Calculated properties

DFT-PBEsol run on wurtzite CdS, uniaxial [11-20] strain of -1.6% finished: average volume per atom = 24.7 Å3/atom; vs measured: unstrained CdS (P63mc): volume = 25.12 Å³/atom (diffraction)
MACE-MPA-0 (machine-learned potential) run on Sc2RuBiO6 (R3), +0.75% biaxial strain in the (0001) plane finished: average volume per atom = 12.9 Å3/atom
MACE-MPA-0 (machine-learned potential) run on CaF2-type NiSi2 finished: average volume per atom = 13.5 Å3/atom; vs measured: volume = 13.17 Å³/atom (diffraction)
DFT-PBE run on ordered Hf0.5Zr0.5VSi2 (Pm, no. 6) finished: average volume per atom = 15.4 Å3/atom
GFN1-xTB (tight binding) run on CuPt-ordered Ga0.5Al0.5As, uniaxial [1-100] strain of -1.5% finished: average volume per atom = 22.7 Å3/atom
PET-MAD-S 1.6 (machine-learned potential) run on ordered Ge0.5Sn2.5N4 (Pm, no. 6) finished: average volume per atom = 15.9 Å3/atom
AM05 run on AlO3Y (R-3, no. 148), at p = 4 GPa finished: average volume per atom = 11.0 Å3/atom; vs measured: AlO3Y (P63/mmc) at ambient pressure: volume = 12.34 Å³/atom (diffraction)
PET-OMat-S (machine-learned potential) run on C15 NaPt2 (Fd-3m), at 2.5 GPa finished: average volume per atom = 17.8 Å3/atom; vs measured: NaPt2 (Fd-3m) at ambient pressure: volume = 17.45 Å³/atom (diffraction)
GFN1-xTB (tight binding) run on ordered Al0.5Ga0.5P (P-4m2, no. 115), biaxially strained by -1% in the (001) plane finished: average volume per atom = 21.7 Å3/atom
SevenNet-0+D3(BJ) (machine-learned potential) run on ordered Hf0.5Ti0.5S2 (P2/m, no. 10), at p = 1 GPa finished: average volume per atom = 19.2 Å3/atom
rev-vdW-DF2 run on Ge2SbScTe5 (P3m1, no. 156), uniaxial [1-100] strain of +0.8% finished: average volume per atom = 29.3 Å3/atom
PET-OMat-S (machine-learned potential) run on LuBa2Cu3O6 (P4/mmm), +1.6% uniaxial strain along [001] finished: average volume per atom = 15.2 Å3/atom; vs measured: unstrained LuBa2Cu3O6 (P4/mmm): volume = 14.55 Å³/atom (diffraction)
DFT-PBEsol run on Ca3In (Fm-3m, no. 225), biaxially strained by +1% in the (001) plane finished: average volume per atom = 31.5 Å3/atom
DFT-PBE run on AsCrNi (P-62m, no. 189), biaxially strained by -2.4% in the (0001) plane finished: average volume per atom = 13.1 Å3/atom; vs measured: unstrained AsCrNi (P-62m): volume = 13.09 Å³/atom (diffraction)
GFN1-xTB (tight binding) run on AgCl2Cu (R-3m, no. 166), at p = 12 GPa finished: average volume per atom = 16.6 Å3/atom
DFT-PBEsol run on Mo2N5V3 (R-3m, no. 166) finished: average volume per atom = 9.0 Å3/atom
DFT-r2SCAN run on B11 AgTi finished: average volume per atom = 17.2 Å3/atom; vs measured: AgTi (P4/mmm): volume = 17.17 Å³/atom (diffraction)
PBE+D3(BJ) run on ordered W0.75Mo0.25S1.5Se0.5 (Imm2, no. 44) finished: average volume per atom = 18.0 Å3/atom
SevenNet-l3i5+D3(BJ) (machine-learned potential) run on Ca2O6SiTi (P4/mmm, no. 123), uniaxial [110] strain of +0.5% finished: average volume per atom = 10.4 Å3/atom; vs measured: unstrained Ca2O6SiTi (Fm-3m): volume = 10.17 Å³/atom (diffraction)
DFT-PBEsol run on ordered NaCl0.8Br0.2 (R-3m, no. 166), biaxially strained by -1.5% in the (0001) plane finished: average volume per atom = 22.3 Å3/atom
DFT-r2SCAN run on AuC2N2Na (R-3, no. 148), biaxially strained by +1% in the (0001) plane finished: average volume per atom = 17.5 Å3/atom
DFT-PBE run on TiV3O8 (Pmm2) (remark: doubtful: the cells may differ in a second way, such as a distortion that only some of them made, so their differences needn't come from the stated change) finished: average volume per atom = 10.2 Å3/atom
PET-OMat-S (machine-learned potential) run on B2CNi2Tm (I4/mmm, no. 139) finished: average volume per atom = 10.7 Å3/atom
GFN1-xTB (tight binding) run on NV (P63/mmc, no. 194), biaxially strained by -1% in the (0001) plane finished: average volume per atom = 7.9 Å3/atom; vs measured: unstrained NV (Fm-3m): volume = 8.82 Å³/atom (293 K, diffraction)